Within DFT-HSE06, trigonal ordered Hf₀.₅Zr₀.₅SSe [P3m1] (remark: doubtful: it includes the strain energy of another functional's geometry) is found to have an E − E(Cm ordering) of 0.222 meV per atom.
Within DFT-PBEsol, orthorhombic Na₂MnS₂ [Ibam] (remark: not the ground state) is found to have a bulk modulus B_0 of 33 GPa.
Measurements on Bi2SeO5 (Aem2) find a volume of 15.91 Å³/atom (293 K, diffraction). alpha-Bi2SeO5 [Aem2] was studied in optPBE-vdW, where its mean atomic volume equals 17 Å3/atom.
C5H9I4Hg2NO2 [P1] was studied in r2SCAN+D3(BJ) (remark: doubtful), where its harmonic mean of the directional hole effective masses equals 1.338 mₑ.